First-principles data

According to GGA-PBEsol, Cr substituting for Si in C54 TiSi2 in Fddd (1 in 24) has a substitutional energy of 1.93 eV. At the GGA-PBEsol level, neutral antisite Ru on the La sublattice in La₂Ru₃Co in #166 (24-atom simulation cell) shows a mean radial displacement of the defect's first coordination shell (positive outward) of -0.134 angstrom and a displacement d_max of the most displaced host atom of 0.199 angstrom. At the r²SCAN level, the (11-20) surface of Mg2ScPd2 in P-3m1 (9.0 Å film) shows an E_vac − E_F of 3.71 eV. At the r²SCAN level, a neutral vacancy on the P sublattice in LiCdPSe₄ in #82 (35-atom simulation cell) shows a mean radial displacement of the defect's first coordination shell (positive outward) of -0.655 angstrom and a displacement d_max of the most displaced host atom of 1.835 angstrom. At the rev-vdW-DF2 level, a neutral native Sn interstitial in 2H-SnS₂ (27-atom simulation cell) shows a theoretical ε(lowest unoccupied) − ε(highest occupied) of 0.000 eV. At the GGA-PBEsol level, KSnH(100) in #40 (14.0 Å thick film) shows an electron affinity of 2.80 eV. According to r²SCAN, a neutral Cu interstitial in NbMo3SSe7 in P3m1 (36-atom cell, from the pure elements) (remark: doubtful: it includes the strain energy of another functional's geometry) has an energy of formation of 0.42 eV. At the HSE level, Zn-site Cd in Mg₅ZnO₆ in #155 (1 out of 4) (remark: doubtful: it includes the strain energy of another functional's geometry) shows a substitutional energy of 1.48 eV. At the MS-B86bl level, HfV2P in Cmcm shows an electronic DOS in a window of about ±0.4 eV centered on the Fermi energy of 0.535 states/eV per atom. According to DFT-LDA, PuRh₃ in #221 has a volume per atom of 14.9 Å³/atom. In the lab, it shows a volume of 16.11 Å³/atom (diffraction). According to PET-MAD-S 1.6 (machine-learned potential), Sn₄BiTe₅ in #87 has a softest optical mode frequency at q = 0 (negative if unstable) of 18.16 1/cm. According to PBEsol+SOC, Hf₂Mn₃Ge(10-10) in #194 (4.3 Å thick film) (remark: doubtful) has an E_vac − E_F of 3.92 eV. According to r2SCAN+D3(BJ), a sheet of RuI3 in P-31m (1 layer) has an avg. NN distance r_NN of 2.681 angstrom, a vertical distance between the top and bottom atoms of 3.058 angstrom and an a of 6.924 angstrom. According to PET-OMat-S (machine-learned potential), NiFe₂Se₄ in #12 has a formation energy per atom of -0.25 eV/atom. According to r²SCAN, LiBaBi(11-20) in #194 (9.9 Å thick film) has an electron affinity of 2.37 eV. At the r²SCAN level, Mg₃Y₂Sc(110) in #123 (7.8 Å thick film) shows an electronic DOS in a window of about ±0.2 eV centered on the Fermi energy of 1.301 states/eV per atom. At the GGA-PBEsol level, a neutral vacancy on the Te sublattice (site 1 of 2) in ordered Cd₀.₆₂₅Zn₀.₃₇₅S₀.₇₅Te₀.₂₅ in #160 (48-atom simulation cell) (remark: doubtful) shows a M_tot per cell of 0.209 Bohr magnetons and a maximum local spin moment of 0.048 Bohr magnetons. At the HISS level, TiAu₂(101) in #139 (12.7 Å thick film) (remark: doubtful) shows an E_vac − E_F of 4.77 eV. At the MACE-MPA-0 (machine-learned potential) level, Nb₆WPd in #139 shows a softest optical mode frequency at q = 0 (negative if unstable) of 110.2 1/cm. At the r²SCAN level, a (0001) film of MnIr₂Al₄ (roughly 13 angstroms thick, using the ordered phase's crystallographic axes, outermost aluminum atoms replaced by tin) shows a net magnetic moment μ of 0.49 μB per atom. At the r²SCAN level, Sc₂HfIr₃ in #123 shows an electronic DOS in a window of about ±0.2 eV centered on the Fermi energy of 0.318 states/eV per atom. At the r²SCAN level, LiBC(11-20) in #194 (6.9 Å thick film) shows an E_surf of 2.91 J m-2. At the HSE level, Co₂Ge₃O₈(110) in #12 (14.7 Å thick film) shows an electron affinity of 4.15 eV. At the r²SCAN level, ScAgSe₂(10-10) in #164 (13.4 Å thick film) shows an electron affinity of 4.48 eV. At the SG4 level, a (10-10) film of Y₆GaAs₂ (roughly 14 angstroms thick, using the ordered phase's crystallographic axes, outermost yttrium atoms replaced by scandium) shows an electronic DOS in a window of about ±0.2 eV centered on the Fermi energy of 1.265 states/eV per atom. According to GGA-PBEsol, CoNi₂Te₂ in #72 has a volume per atom of 15.7 Å³/atom. At the r2SCAN+rVV10 level, Mo₂CoNiSi₂(11-20) in #160 (7.7 Å thick film) shows an E_vac − E_F of 4.75 eV. According to HISS, Pb2CdSeTe2 in P3m1 has a theoretical electronic band gap of 0.85 eV. At the optB88-vdW level, Mg₂LaZn₄(100) in #139 (6.9 Å thick film) shows an E_surf of 1.36 J m-2. At the GGA-PBEsol level, a neutral vacancy on the Pd sublattice (11-fold site) in Pd₇AgSe₂ in #139 (30-atom simulation cell, with respect to the elemental phases) shows an energy of formation of 0.74 eV. According to r²SCAN, the (11-20) surface of Co2Pd3Ni in P3m1 (3.9 Å film) has an avg. NN distance r_NN of 2.441 angstrom, a z_max − z_min of the slab's atomic positions of 2.749 angstrom and a closest atom–atom distance of 2.245 angstrom. According to r²SCAN, Zr₄Sn₂CN(11-20) in #164 (8.3 Å thick film) has an electronic DOS in a window of about ±0.2 eV centered on the Fermi energy of 0.455 states/eV per atom.